{"compound": "Mg3BN3", "space_group": "P6_3/mmc", "system": "+0.5% equibiaxial strain in (11-20)", "expt.": "Mg3BN3 (hexagonal, Mg3BN3(I), low-pressure phase, P63/mmc): density = 2.4 g/cm³ (calculated from lattice parameters); unstrained Mg3BN3 (P63/mmc): a = 3.545, c = 16.035 Å (diffraction)", "method": "HSE06", "length of lattice vector a [angstrom]": 3.540, "unit cell dimension c [angstrom]": 16.11, "crystal density [g/cm³]": 2.401, "average distance from each atom to its closest neighbor [angstrom]": 1.740, "minimum distance from Mg to its nearest neighbors [angstrom]": 2.038, "maximum distance from Mg to its first-shell neighbors [angstrom]": 2.141}
{"compound": "Al4Pt2GaGe", "space_group": "P-6m2", "method": "PBEsol", "electronic density of states near the Fermi level (within about 0.2 eV) [states/eV per atom]": 0.262}
{"compound": "CsKPdH2", "space_group": "I4mm", "method": "LDA", "remark": "doubtful", "total (electronic + ionic) dielectric constant": 10.7}
{"compound": "SrSnTe2", "space_group": "R-3m", "method": "rSCAN", "remark": "doubtful: it includes the strain energy of another functional's geometry", "heat of formation [eV/atom]": -1.08}
{"compound": "Na3Ta2BiO9", "space_group": "P-3m1", "method": "SCAN", "calculated band gap [eV]": 2.37}
{"compound": "CaRu2Ge2", "space_group": "I4/mmm", "method": "r2SCAN", "length of lattice vector a [angstrom]": 4.259, "unit cell dimension c [angstrom]": 9.951, "crystal density [g/cm³]": 7.130, "average distance from each atom to its closest neighbor [angstrom]": 2.594}
{"compound": "TiN", "space_group": "P6_3/mmc", "system": "optimized from the NiAs prototype", "expt.": "TiN (face-centred cubic, Fm-3m): resistivity = 25 μΩ cm (298 K); TiN (fcc, Fm-3m): resistivity = 21.7 μΩ cm (293 K)", "method": "r2SCAN", "phonon-induced electrical resistivity parallel to the basal plane at 300 K [micro-ohm cm]": 28.61, "e-ph resistivity at 300 K (I ∥ c) [micro-ohm cm]": 9.547, "electron-phonon mass enhancement parameter λ": 0.350, "electronic mean free path ℓ at 300 K [nm]": 6.907}
{"compound": "ScZr2Si", "space_group": "I-4m2", "method": "PBEsol", "elastic modulus C13 [GPa]": 67.32, "elastic modulus C33 [GPa]": 142.4, "elastic modulus C44 [GPa]": 57.40, "direction-averaged ωp [eV]": 3.379, "in-plane Drude plasma frequency [eV]": 3.686, "Drude plasma energy ħω_p along the c axis [eV]": 2.661}